First-principles data

We ran DFT (LDA) on AlB2As3 (Fmm2, no. 42) and found that its volume is 20 Å³ per atom.
We ran DFT (LDA) on MoF (molybdenum fluoride) (Fm-3m, no. 225) (at 10 GPa) and found that its volume is 11 Å³ per atom.
When ordered Ta0.5Nb0.5S4 (P422, no. 89) is calculated with DFT-PBEsol, the volume is 18 Å³ per atom.
We ran DFT-PBE on Ti3WSi8 (titanium tungsten silicide) (Amm2, no. 38) (-1% [100] uniaxial strain) and found that its volume is 14 Å³ per atom.
We ran PET-OMat-S+D3(BJ) (machine-learned potential) on AsSI (Pnma, no. 62) ((001) biaxial strain, ε = -1%) and found that its volume is 26 Å³ per atom.
When Hf2CSi (R-3m, no. 166) (at 8 GPa) is calculated with optB88-vdW, the volume is 15 Å³ per atom.
We ran MACE-MPA-0 (machine-learned potential) on Pt2Ge (P63/mmc) and found that its volume is 16 Å³ per atom.
We ran DFT-PBEsol on NiFe intermetallic (Fmmm, no. 69) (+2% [100] uniaxial strain) and found that its volume is 11 Å³ per atom. As measured, unstrained NiFe (P4/mmm) has a volume of 11.49 Å³/atom (diffraction).
When Ni2Ge (P63/mmc) (at 10 GPa) is calculated with revPBE, the volume is 12 Å³ per atom.
When C54-TiSi2 ((001) biaxial strain, ε = +1.2%) is calculated with MACE-MPA-0 (machine-learned potential), the volume is 14 Å³ per atom. In the lab, unstrained TiSi2 (Fddd) shows a volume of 14.14 Å³/atom (diffraction).
We ran DFT-r2SCAN on ordered Sn0.5Si0.5O2 (Pmmm, no. 47) and found that its volume is 10 Å³ per atom.
We ran DFT-PBEsol on NiTa2 (Fm-3m) (-0.8% uniaxial strain along [001]) and found that its volume is 17 Å³ per atom. Measurements on unstrained NiTa2 (I4/mcm) find a volume of 15.55 Å³/atom (diffraction).
We ran DFT-PBEsol on ordered ZnS0.5Se0.5 (Cm, no. 8) ((100) biaxial strain, ε = -1%) and found that its volume is 20 Å³ per atom.
We ran PBE+D3(BJ) on B32 NaIn and found that its volume is 24 Å³ per atom. In experiments on it, the volume is 24.63 Å³/atom (diffraction).
We ran DFT-PBEsol on Ru and found that its volume is 13 Å³ per atom. Experiment gives Ru (P63/mmc) a volume of 13.55 Å³/atom (diffraction).
When ordered Ba0.5Sr0.5TiO3 (P4mm, no. 99) (-0.8% [110] uniaxial strain) is calculated with rigid-ion Morse (force field), the volume is 12 Å³ per atom.
When In4AlP2Sb3 (Imm2) (+1% biaxial strain in the (001) plane) is calculated with MACE-MPA-0 (machine-learned potential), the volume is 31 Å³ per atom.
We ran PET-OMat-S (machine-learned potential) on Ru2Ir3Si10 (I4/mmm) and found that its volume is 16 Å³ per atom.
When LaAgTa2O7 (lanthanum silver tantalum oxide) (I-4m2, no. 119) is calculated with PET-OMat-S (machine-learned potential), the volume is 15 Å³ per atom.
We ran EAM (force field) on Fe2Co2PtNi (Amm2) and found that its volume is 12 Å³ per atom.
We ran WC on Nb3V3Sn2 (R32) (+0.8% biaxial strain in the (0001) plane) and found that its volume is 17 Å³ per atom.
When WC-type NbN (P-6m2, no. 187) (-0.5% [0001] uniaxial strain) is calculated with DFT-PBE, the volume is 11 Å³ per atom. In experiments on unstrained NbN (P-6m2), the volume is 10.44 Å³/atom (diffraction).
When W2TeMoO12 (Pmmm, no. 47) is calculated with SevenNet-0 (machine-learned potential), the volume is 14 Å³ per atom.
When TaNbO5 (Pm) (+1.6% biaxial strain in the (001) plane) is calculated with DFT-r2SCAN, the volume is 14 Å³ per atom.